Calculated properties

ordered In₀.₈Al₀.₂P₀.₂As₀.₈(100) slab (space group No. 119), 4.2 Å film by HISS -> theoretical lowest direct band-gap energy E_dir 2.589 eV
Al2 Ir2 Ni1 Zn1 Zr3(010) slab (space group No. 38), 6.1 Å film by HSE06 (remark: doubtful: it includes the strain energy of another functional's geometry) -> surface energy per unit area 2.33 J/m²
Al2 As1 Bi1(110) slab (space group No. 122), 6.4 Å film by rev-vdW-DF2 -> theoretical E_gap 0.00 eV
Ag1 Al1 S2 (space group No. 156) by r²SCAN -> unit-cell parameter a 3.517 Å, unit-cell edge length c 6.852 Å [observed: a = 3.5, c = 6.84 Å (diffraction)]
Fe1 Mn3 Ti4 (space group No. 123) by GGA-PBEsol -> average DOS within approximately ±0.4 eV of the Fermi level 0.995 states/eV per atom, spin polarisation near the Fermi level -29.43 %, largest atomic spin magnetic moment 0.873 Bohr magnetons
BaBr2F8 (space group I-4), neutral F vacancy (site 3 of 4), 44-atom cell by HSE06 -> theoretical HOMO-LUMO gap 2.760 eV, net spin magnetic moment per cell 1 Bohr magnetons, largest atomic spin magnetic moment 0.323 Bohr magnetons
Mo3 Se3 Te5 Ti1 (space group No. 1), antimony substitutional on selenium (SbSe) (next to 1 Mo and 2 Ti), 1 in 6 by HSE06 (remark: doubtful: it includes the strain energy of another functional's geometry) -> energy of substitution 2.26 eV
HfFe2Al (space group P4/mmm), neutral Fe-on-Hf antisite, 32-atom cell by r²SCAN -> average displacement of first-nearest-neighbor atoms away from the defect site -0.113 Å, largest host-atom relaxation distance 0.114 Å
Nb4 Ru5 Zn1 (space group No. 123), neutral niobium-on-ruthenium antisite (NbRu) (next to 8 Nb and 6 Ru), 40-atom cell by vdW-DF-cx -> average DOS within approximately ±0.4 eV of the Fermi level 0.864 states/eV per atom
WMo8 (space group I4/mmm), neutral O interstitial, 27-atom cell by HSE12s -> average DOS within approximately ±0.4 eV of the Fermi level 0.489 states/eV per atom
orthorhombic NaBF₄(100) slab, 10.2 Å film by HSE06@PBE -> ionization energy 11.27 eV
C3 Hf6 N2 O1(100) slab (space group No. 12), 6.8 Å film by LDA (remark: doubtful: it includes the strain energy of another functional's geometry) -> surface energy per unit area 2.31 J/m²
Ge3 Ru4 Ti1(100) slab (space group No. 139), 8.5 Å film by GGA-PBEsol -> WF 4.77 eV
Co2 Mo1(001) slab (space group No. 63), 8.2 Å film by PBEsol+DMFT -> highest long-lived on-site d-electron moment in the paramagnetic (PM) phase 0.436 Bohr magnetons, largest equal-time local magnetic moment of any d shell 1.818 Bohr magnetons, quasi-particle mass in units of the bare band mass 1.604
ordered Ga₀.₅Al₀.₅P₀.₂₅As₀.₇₅ (space group No. 25), neutral gallium monovacancy (VGa) (next to 2 As and 2 P), 32-atom cell by GGA-PBEsol (remark: doubtful: the moment doesn't fit the electron count, so bands are partly filled on this k-mesh) -> theoretical maximum gap around the Fermi energy 0.842 eV, theoretical HOMO-LUMO gap 0.000 eV
Ba1 Cu1 Sr2 (space group No. 166) by GGA-PBEsol -> elastic stiffness coefficient c13 8.09 GPa, elastic stiffness coefficient c33 23.70 GPa, elastic stiffness coefficient c44 4.46 GPa, isotropic Poisson ratio (VRH) 0.337, longitudinal sound speed in the polycrystalline material 2.356 km s⁻¹, isotropic aggregate VS 1.167 km s⁻¹